Computed values

| Compound | Space group | System | measured | Functional | Calculated minimum direct band gap [eV] |
|---|---|---|---|---|---|
| tetragonal Ga<sub>2</sub>InP<sub>3</sub> | I-4m2 | pressure: 8 GPa | - | CAM-B3LYP | 5.276 |
| rhombohedral CO<sub>3</sub>Sr | R3m | [0001] axis strained uniaxially by +1.5% | - | LDA | 4.568 |
| tetragonal AsLa<sub>2</sub>NbO<sub>8</sub> | I-4m2 | -1% equibiaxial strain in (100) | - | evGW@r²SCAN | 7.934 |
| RbLiH2I4 | I222 | - | - | LDA | 3.589 |
| tetragonal KORb<sub>5</sub>STe | P4mm | - | - | HSE06 | 1.755 |
| cubic Cl<sub>6</sub>Cs<sub>2</sub>InLi | Fm-3m | - | - | optB88-vdW | 2.447 |
| M'-O<sub>4</sub>TaY | P2/c | - | O4TaY (C2/c): band gap = 5.0 eV (transmittance) | optB88-vdW | 4.516 |
| hexagonal AgO<sub>2</sub>Sc | P6<sub>3</sub>/mmc | pressure: 8 GPa | - | r2SCAN | 3.221 |